DFT results

With GLLB-SC, we obtain for wurtzite cadmium telluride [P63mc, hexagonal] (+1.6% biaxial strain in the (10-10) plane, other dimensions held) a calculated E_gap of 1.19 eV. Measurements on CdTe (P63mc) find a band gap of 1.47 eV (film, UV-Vis absorption). With HSE06, we obtain for Mg2ZrPbO6 [R3, rhombohedral] (on the lattice of Mg2ZrSnO6) a calculated E_gap of 4.12 eV.